{"formula": "K2SrGeCl6", "sg": "R3, #146", "xc": "MACE-MPA-0 (machine-learned potential)", "arithmetic mean of the Voigt and Reuss shear moduli [GPa]": 9.08, "Young's modulus (Voigt–Reuss–Hill average) [GPa]": 24.00, "second-order elastic constant C11 [GPa]": 36.96, "second-order elastic constant C12 [GPa]": 18.71, "second-order elastic constant C13 [GPa]": 17.04, "second-order elastic constant C33 [GPa]": 26.43}
{"formula": "KRbMgZn2Se4", "sg": "Cm, #8", "xc": "SevenNet-l3i5 (machine-learned potential)", "compression modulus [GPa]": 26}
{"formula": "rock-salt GaN", "sg": "Fm-3m", "case": "+1% uniaxial strain along [001]", "xc": "HSE06", "theoretical lowest direct band-gap energy E_dir [eV]": 3.970, "measured": "unstrained GaN (wurtzite, P63mc): band gap 3.4 eV (optical)"}
{"formula": "Hf4Pt3NiGe4", "sg": "R3m", "xc": "PBEsol", "compression modulus [GPa]": 161}
{"formula": "InGa5BP7", "sg": "R3m, #160", "xc": "GFN1-xTB (tight binding)", "remark": "without LO-TO splitting", "highest optical phonon frequency at Γ [cm^-1]": 648}
{"formula": "wurtzite BeTe", "case": "-0.75% (11-20) biaxial strain", "xc": "r²SCAN", "strain perpendicular to the (11-20) plane [%]": 0.357}
{"formula": "CdPbTe2", "sg": "R3m, #160", "xc": "HSE06", "theoretical lowest direct band-gap energy E_dir [eV]": 1.618, "orientationally averaged effective hole mass (harmonic average) [m₀]": 0.545}
{"formula": "Cd3Mn2SeTe4", "sg": "I-4m2, #119", "xc": "PBEsol+U", "remark": "not the ground state", "m_e* [m₀]": 0.06}